Pd4BH2 [Cmmm] / r2SCAN / density ρ: 9.59 g cm⁻³ / decomposition energy (negative if stable): 14 meV/atom / energy of cohesion: 4.06 eV atom⁻¹ / D(E_F): 0.20 per eV per atom
ThIrSb3 [Pbcm], (211) surface plane / r2SCAN / surface energy γ: 0.89 J/m2
CoPd3 [P63/mmc] / r2SCAN / net spin moment: 0.79 μB/atom; vs observed: CoPd3 (alloy, Fm-3m): saturation moment per atom 0.85 μB (magnetic induction)
LiSbO2 [C2/c], (100) surface / r²SCAN+rVV10 / VBM depth below vacuum: 5.62 eV
Al2Si7C7N2 [Cmc21] / r2SCAN / incompressibility: 223 GPa
TaC [P63/mmc] / r²SCAN+rVV10 / shear modulus G: 232 GPa / Young's modulus: 567 GPa; vs observed: TaC (B1, Fm-3m): shear modulus 220 GPa (300 K); TaC (Fm-3m): Young's modulus 560 GPa
BaS2 [C2/c], element: Ba / r2SCAN / frequency of the softest of the zone-centre optic and cell-doubling modes calculated with r2SCAN: 32 cm^-1
wurtzite ZnS, wavelength: 193 / HSE06 / 193 nm refractive index calculated with the HSE06 hybrid functional: 3.04 / Δn at 193 nm (HSE06 bands): 0.074
Ta5VRe4 [P4/mmm], (105) surface / r2SCAN / surface energy γ: 3.21 J/m2
TlPbO3 [R-3] / r2SCAN (remark: the magnetic order is undecided) / net spin moment: 0.06 μB/atom
CaAu2Ga8 [I4/mmm], (116) surface / PBEsol / surface energy γ: 0.82 J/m2
Nb6V3O11 [Cm] / r²SCAN+U / net spin moment: 0.00 μB/atom